According to LDA (VWN), VTaHfC3 (space group P3m1) (keeping the VTaNbC3 lattice) has a DOS near E_F (about ±0.2 eV) of 0.282 states/eV per atom.
At the PBE level, Ni4GeSi (space group P-6m2) (external pressure of 9 GPa) shows a DOS near E_F (about ±0.2 eV) of 0.574 states/eV per atom.
When Pd3Bi2Se2 (C2/m) is measured, the Debye temperature is 150 K (polycrystal, calorimetric, relaxation calorimetry). According to SevenNet-l3i5 (machine-learned potential), Pd3Bi2Se2 (space group R-3m) has a C44 of 19.36 GPa, a Poisson's ratio ν_H in the Hill approximation of 0.370, an isotropic aggregate V_P of 3.119 km/s, a shear sound speed (polycrystalline) of 1.419 km/s and a Debye temperature (elastic) of 170.6 K.
According to rigid-ion Morse (force field), ZrTi3O8 (space group Pm) (-1% uniaxial strain along [100]) has a mean atomic volume of 17.7 Å³ per atom.
According to HSE06@PBE, Ba2ZrPbO6 (space group I4/m) has a computed band gap of 3.84 eV.
According to PBEsol, MgZnSe2 (space group P3m1) has a bulk modulus K of 55 GPa.
At the LDA level, rock-salt ScSb (space group Fm-3m) (remark: without LO-TO splitting) shows a maximum zone-center phonon frequency (no LO-TO splitting) of 225 cm-1.
According to r2SCAN, spinel cadmium indium selenide has a Poisson's ratio ν_H in the Hill approximation of 0.361, an isotropic aggregate V_P of 3.834 km/s, a shear sound speed (polycrystalline) of 1.790 km/s and a Debye temperature (elastic) of 200.5 K.
At the LDA level, Ni3Sn2Sb2 (space group C2/m) shows a DOS near E_F (about ±0.2 eV) of 0.421 states/eV per atom.
At the TPSS level, Sn5Si7 (space group P3m1) (keeping the Ge5Si7 lattice) shows a DOS near E_F (about ±0.4 eV) of 0.094 states/eV per atom.
When TiO2 (anatase, I41/amd) is measured, the band gap is 3.2 eV (bulk value). According to WC, fluorite titanium dioxide has a computed band gap of 1.10 eV.
According to PBE, PdAuSn8 (space group C222) ((001) biaxial strain, ε = +2%) has a mean atomic volume of 26.0 Å³ per atom.
According to PBE+D3(BJ), AgBiPCl (space group Pmn2_1) (+0.75% uniaxial deformation along [100]) has a unit-cell parameter a of 4.098 Å, a cell parameter along the b axis of 10.69 Å, a c-axis length of 4.240 Å, a mass per unit volume of 6.854 g/cm³, a mean nearest-neighbour distance of 2.554 Å and a shortest Bi–neighbor distance in the first coordination shell of 2.720 Å.
When Ni (Fm-3m) is measured, the saturation moment per atom is 0.6 μB (bulk). At the PBE level, nickel shows a magnetization M of 0.67 μ_B/atom.
According to PET-OMat-S (machine-learned potential), CoNiGeSi (space group Pmm2) (+0.8% uniaxial deformation along [001]) (remark: doubtful: it relaxed to a cell whose proportions differ from the given one's by over 8%) has a strain energy of 0.495 meV atom⁻¹ and a uniaxial stress σ (positive in tension) of 1.814 GPa.
At the PBEsol level, ZnMn2Se4 (space group Fd-3m) (biaxially strained by -1.5% in the (001) plane, cell otherwise fixed) shows a mean nearest-neighbour distance of 2.430 Å, a shortest Mn–neighbor distance in the first coordination shell of 2.491 Å and a longest Mn–neighbour distance in the first coordination sphere of 2.504 Å.